Computed values

SnSiO4(110) surface [I41/amd], 9.3-Å-thick slab; PET-MAD-S 1.6 (machine-learned potential); γ_surf 1.26 J m⁻²
CoFe(11-20) surface [P-6m2], 4.9-Å-thick slab; DFT (PBE) (remark: doubtful); work function 4.50 eV
face-centered cubic Pd, Co_Pd center, substitution level 1/27; DFT (PBEsol); maximum site-projected spin moment 2.214 μ_B
MgPb(100) surface [Pmma], 8.0-Å-thick slab; DFT-LDA (remark: doubtful: it includes the strain energy of another functional's geometry); γ_surf 0.58 J m⁻²
TaGa2Al(100) surface [I-4m2], 7.6-Å-thick slab; DFT (PBEsol); γ_surf 1.92 J m⁻²
Zr2Co2PSb [R3m], neutral Zr_Sb center, 24-atom supercell, referenced to the pure elements; DFT (PBE); defect formation enthalpy ΔH_f 3.60 eV
zincospiroffite (Zn2Te3O8), (001) facet, 17.3-Å-thick slab; SCAN; E_vac − E_CBM 2.48 eV
MoPt2-type VPt2(001) surface [Immm], 16.8-Å-thick slab; r2SCAN meta-GGA; work function 5.25 eV
NbWMo2S8 [Pmm2]; PET-MAD-S 1.6 (machine-learned potential) (remark: doubtful: it includes the strain energy of another functional's geometry); enthalpy of mixing ΔH_mix from the Pmmn end members WMoS4 and NbMoS4 2.389 meV per atom
Nb3CN2 [I4/mmm]; PET-OMat-S (machine-learned potential); formation energy -0.83 eV atom⁻¹
Bi2Sb2As3Br3 [Cm], two-dimensional crystal, 2 ML; PBE+D3(BJ); density of electronic states g(E) within roughly 0.2 eV on either side of the Fermi level 0.243 states/eV per atom
MgSn2O3 [P21/m], Ga_Mg center, substitution level 1/4; DFT (PBE); net magnetic moment of the simulation cell (spin only) 1 μ_B; maximum site-projected spin moment 0.277 μ_B
Rb2Se3 [Cmc21]; rSCAN (remark: doubtful: it includes the strain energy of another functional's geometry); formation energy -0.92 eV atom⁻¹
LiAlO2 [P41212], neutral Li-on-Al antisite, 32-atom cell; DFT (PBEsol); net magnetic moment of the simulation cell (spin only) 2 μ_B; maximum site-projected spin moment 0.318 μ_B
Ba2GaTaO6 [P4/mmm]; DFT (PBEsol); a 4.008 Å; unit-cell parameter c 8.151 Å
Al2PAs(11-20) surface [P3m1], 11.8-Å-thick slab; HSE06@PBE; E_vac − E_CBM 3.62 eV
WTiS2Te2 [P-6m2], As_Te center, substitution level 1/8; PBE+D3(BJ); a 3.230 Å; unit-cell parameter c 13.45 Å; avg. dopant–NN distance (3 neighbors) 2.654 Å; volumetric strain based on volume per atom -1.395 %
Cs2S3 [Cmc21]; DFT (PBEsol); a 7.558 Å; unit cell dimension b 10.97 Å; unit-cell parameter c 7.942 Å; density 3.652 g cm⁻³; average nearest-neighbor distance 2.601 Å; minimum distance between any two atoms 2.087 Å [observed: a = 7.712, b = 10.939, c = 8.111 Å (diffraction, on the paper's own axes), density 3.47 g/cm³]
HgBa2CuO4 [P4/mmm], Ag_Cu center, substitution level 1/4; DFT (PBEsol); a 3.929 Å; unit-cell parameter c 9.574 Å; avg. dopant–NN distance (4 neighbors) 2.068 Å; volumetric strain based on volume per atom 2.436 %
MgAl(10-10) surface [R-3m], 4.4-Å-thick slab; DFT (PBE); work function 3.91 eV
InGaAl2O6 [Cm]; DFT (PBEsol); density 5.072 g cm⁻³; average nearest-neighbor distance 1.828 Å; a 12.45 Å; unit cell dimension b 3.086 Å; unit-cell parameter c 5.843 Å; lattice angle β of the conventional cell 102.6 deg
SiWO4(100) surface [Cmmm], 6.4-Å-thick slab; r2SCAN meta-GGA; ionization energy 5.04 eV
FeB-type MnB(001) surface, 4.1-Å-thick slab; DFT (PBE) (remark: doubtful); density of electronic states g(E) within roughly 0.2 eV on either side of the Fermi level 0.405 states/eV per atom; spin polarization ratio near the Fermi energy 38.49 %; maximum site-projected spin moment 3.084 μ_B
ScVGe2(100) surface [Pmn21], 3.7-Å-thick slab; DFT (PBE); average nearest-neighbor distance 2.585 Å; distance between the top and bottom atomic planes of the slab 2.446 Å; minimum distance between any two atoms 2.506 Å
InS [P63/mmc]; r²SCAN+D3(BJ) (remark: doubtful: it includes the strain energy of another functional's geometry); formation energy -0.77 eV atom⁻¹ [observed: InS (Pnnm): formation enthalpy -140.6 kJ/mol (298 K)]
Pd2GaSb(100) surface [Pmn21], 7.4-Å-thick slab; r2SCAN meta-GGA (remark: doubtful: it includes the strain energy of another functional's geometry); γ_surf 1.02 J m⁻²
MnP-type PtSi(010) surface, 7.3-Å-thick slab; DFT (PBE); work function 4.87 eV [observed: PtSi (Pnma): work function 4.97 eV]
Sn2TiO4 [P42/mbc], Ga_Ti center, substitution level 1/4; revTPSS; calculated largest energy gap near the Fermi level 1.032 eV; calculated E_gap (HOMO-LUMO) 0.000 eV [observed: Sn2TiO4 (P42/mbc): optical gap 1.5 eV (roughly, the onset of the photovoltage, at an unstated temperature, by surface photovoltage spectroscopy, on a powder)]
HfZrO4 [Pc], neutral V_O center (site 1 of 4), 24-atom supercell, referenced to the pure elements; r²SCAN+rVV10 (remark: doubtful: it includes the strain energy of another functional's geometry); defect formation enthalpy ΔH_f 6.88 eV
Ge3Si3N8 [R-3m], neutral V_Ge center (4-fold site), 28-atom supercell, referenced to the pure elements; MACE-MPA-0 (machine-learned potential); defect formation enthalpy ΔH_f 5.50 eV
thortveitite-type Y2Si2O7; DFT (PBEsol); a 6.854 Å; unit cell dimension b 8.966 Å; unit-cell parameter c 4.740 Å [observed: a = 6.873, b = 8.97, c = 4.718 Å (298 K, on the paper's own axes)]
TiSSe [P63mc]; DFT (PBE) (remark: doubtful); density of electronic states g(E) within roughly 0.2 eV on either side of the Fermi level 0.242 states/eV per atom